DFT-HSE06 gives KBe2BO3F2 (R32) (-2.25% biaxial strain in the (10-10) plane, other dimensions held) a computed electronic band gap of 8.31 eV. When unstrained KBe2BO3F2 (R32) is measured, the optical gap is 8.43 eV (UV absorption edge).